DFT results

HSE06@PBE gives AlIn<sub>5</sub>N<sub>6</sub> (P31m) a theoretical minimum vertical band gap of 1.051 eV.
DFT-HSE06 gives a 2D sheet of ScSbSeTe<sub>2</sub> (+1% uniaxial strain along a shortest lattice vector, other dimensions held) a theoretical minimum vertical band gap of 1.318 eV.
HSE06@PBE predicts that In<sub>2</sub>AlBN<sub>4</sub> (P3m1) (at 8 GPa) has a theoretical minimum vertical band gap of 1.908 eV.
DFT-HSE06 predicts that a sheet of InSbSeTe2 (on the lattice of BiSbSeTe2) has a theoretical minimum vertical band gap of 1.260 eV.
DFT-HSE06 gives PbCdSeTe (R3m) a theoretical minimum vertical band gap of 1.341 eV.
GW (G₀W₀@PBE) predicts that rock-salt MgSe (Fm-3m) has a theoretical minimum vertical band gap of 3.684 eV. Measurements on MgSe (zincblende, F-43m) find a band gap of 4.0 eV.
HSE06@PBE predicts that calcite lutetium orthoborate (R-3c) (+2% biaxial strain in the (0001) plane) has a theoretical minimum vertical band gap of 7.254 eV.
DFT-PBEsol predicts that Pb<sub>2</sub>HfZrO<sub>6</sub> (R3m) (+1% uniaxial strain along [11-20]) has a theoretical minimum vertical band gap of 2.909 eV.
RPBE gives CdMgSSe (P3m1) a theoretical minimum vertical band gap of 1.463 eV.
HSE06@PBE gives In2GaYN4 (Pm) (at 3 GPa) a theoretical minimum vertical band gap of 1.742 eV.
DFT-PBEsol gives YInAlN3 (I4mm) (at 5 GPa) a theoretical minimum vertical band gap of 0.941 eV.
B3LYP predicts that NaCaAsO<sub>4</sub> (Pnma) (+3% biaxial strain in the (001) plane) has a theoretical minimum vertical band gap of 5.617 eV.
HSEsol predicts that ordered Ge<sub>0.5</sub>Si<sub>0.5</sub>O<sub>2</sub> (Cmmm) has a theoretical minimum vertical band gap of 5.068 eV.
DFT-PBEsol predicts that ordered GaP<sub>0.6</sub>As<sub>0.4</sub> (I-4m2) has a theoretical minimum vertical band gap of 0.855 eV. In the lab, GaP0.6As0.4 (alloy, F-43m) shows a smallest direct gap of 2.16 eV (polycrystal, 1e+17 carriers per cm³, 300 K, electroreflectance).
GW (G₀W₀@PBE) predicts that ordered RuGe<sub>0.75</sub>Si<sub>0.25</sub> (R3) (+2% biaxial strain in the (0001) plane) (remark: doubtful: the step to a band edge, which was taken from another method's bands, may not hold here) has a theoretical minimum vertical band gap of 0.336 eV.
GLLB-SC predicts that Ga<sub>2</sub>AlN<sub>3</sub> (P3m1) (at 12 GPa) has a theoretical minimum vertical band gap of 4.353 eV. Experiment gives Ga2AlN3 (alloy, P63mc) a band gap of 4.09 eV (film, photoluminescence peak).